1. BaSrMnTe3 (space group Pnma): r²SCAN+rVV10 me* 0.67 m₀
2. Sr2Ag2RuO6 (space group C2/m): r²SCAN volume per atom 17.9 Å³ per atom
3. Fe7Ni (space group Im-3m): r²SCAN magnetic moment 2.46 μ_B/atom
4. CsSb2F7 (space group C2/c): HSE06 calculated min. direct gap 5.70 eV, calculated E_gap with SO coupling 5.62 eV, calculated minimum vertical band gap in the presence of SOC 5.67 eV
5. Au3SnBi3 (space group R-3): r²SCAN+rVV10 Fermi-level density of states g(EF) in the presence of SOC 0.42 per eV per atom
6. Sc4Ni2PdAg (space group R-3m): r²SCAN nickel electric field gradient (Vzz) -0.04 ×10²¹ V/m², palladium electric field gradient (Vzz) 0.91 ×10²¹ V/m², EFG asymmetry parameter η at the Pd site 0.00, modulus of the palladium nuclear quadrupole coupling e²Qq/h 14.6 MHz, highest pure quadrupole resonance frequency of palladium 4.37 MHz, silver electric field gradient (Vzz) -0.60 ×10²¹ V/m²
7. monoclinic lanthanum orthotantalate (space group P21/c): r²SCAN shifted to the HSE06 gap RI (long-wavelength limit) 2.09, high-frequency dielectric constant ε∞ 4.38, real refractive index (589 nm) 2.14, birefringence Δn at long wavelengths 0.033, birefringence at 589 nm 0.033, reciprocal dispersive power 34 [experimental value: electronic permittivity 4.63 (monoclinic P21/c, ceramic, 300 K, infrared reflectivity fit)]
8. Ca2LaIr9 (space group R-3m): r²SCAN imaginary part of the dielectric constant due to interband transitions at 3 eV 16, imaginary part of the dielectric constant due to interband transitions at 5 eV 8.2
9. CeScGe (space group I4/mmm): r²SCAN mass per unit volume 5.67 g/cm³
10. Y7GaS5 (space group Cmcm): r²SCAN ΔHf -1.89 eV atom⁻¹
11. MgIr2Zn3Ge2 (space group P3m1): r²SCAN rigidity modulus 60.9 GPa, modulus of elasticity in tension 160 GPa, Poisson's ratio ν 0.31, mass per unit volume 9.86 g/cm³, B 137 GPa, universal elastic anisotropy index 0.67
12. LiPbAcTe3 (space group P21/m): r²SCAN+rVV10 number of electrons in occupied 5s states per Te atom 1.7, occupied Te 5s band centre relative to the VBM -10.27 eV, number of electrons in occupied 5p states per Te atom 4.6, occupied Te 5p band centre relative to the VBM -1.72 eV